Simulation summary

Formula	Space group	System	measured	Functional	Result
BaSrAg4Ge2Si2	Amm2	+1.5% biaxial strain in the (001) plane	-	r²SCAN	density of electronic states g(E) within roughly 0.2 eV on either side of the Fermi level 0.334 states/eV per atom; strain energy 3.302 meV atom⁻¹; mean in-plane stress (negative in compression) 1.563 GPa
wurtzite ZnSe	P63mc	-3% biaxial strain in the (10-10) plane	unstrained ZnSe (P63mc): volume = 22.39 Å³/atom (diffraction)	PBEsol+D3(BJ)	cell volume per atom 21.0 Å³/atom